DFT results

r²SCAN run on SrMnNiGe2 (I-4m2), (100) surface, 4.1 Å film finished: electron work function = 3.09 eV
HSE06 run on Rh2SnY3, thin film exposing the (101) face, ~10 Å thick, indexed on the ordered crystal's axes, outermost Rh replaced by Pt finished: electron work function = 3.68 eV
r²SCAN run on monoclinic Ni2Te3V (P21/m), 2D slab, 2L finished: electron work function = 4.69 eV
PBEsol run on tetragonal AlCuNi (I4mm), (110) facet, 10.3 Å slab finished: electron work function = 4.86 eV
PBEsol run on tetragonal AgAuHf (P4/mmm), (110) facet, 5.0 Å slab finished: electron work function = 4.50 eV
optB88-vdW run on Mg8La (I4/mmm), (110) surface, 20.3 Å film finished: electron work function = 3.45 eV
r2SCAN+D3(BJ)-ATM+SOC run on tetragonal Mo5NbTa4 (P4/mmm), (110) facet, 9.0 Å slab finished: electron work function = 4.62 eV
GAM run on In4ScY3, thin film exposing the (110) face, approximately 10 Å thick finished: electron work function = 3.48 eV
r²SCAN run on fcc zirconium, (110) facet, 4.7 Å slab finished: electron work function = 3.20 eV; vs observed: Zr (P63/mmc): work function = 4.05 eV (photoelectric measurement)
PBEsol run on Ga4AlPSb4 (Imm2), (100) surface, 6.4 Å film (remark: doubtful) finished: electron work function = 4.69 eV
r²SCAN run on tetragonal SnV7 (I4/mmm), (100) facet, 4.3 Å slab finished: electron work function = 4.34 eV
HSE06 run on MoCoGe4 (Pmc21), (010) surface, 16.1 Å film (remark: doubtful: the cells may differ in a second way, such as a distortion that only some of them made, so their differences needn't come from the stated change) finished: electron work function = 4.36 eV
HSE06 run on SrTl (Pm-3m), (110) surface, 17.0 Å film finished: electron work function = 2.96 eV
HSE06 run on tetragonal MoNb3W4 (P4mm), (110) facet, 11.2 Å slab finished: electron work function = 4.70 eV
r²SCAN run on orthorhombic Cu2InSn (Pmmn), (100) facet, 6.1 Å slab finished: electron work function = 4.22 eV
HSE06 run on S3SeZr2, P replacing S (P_S) (site 1 of 3) in a sheet, 1 out of 18 finished: electron work function = 6.49 eV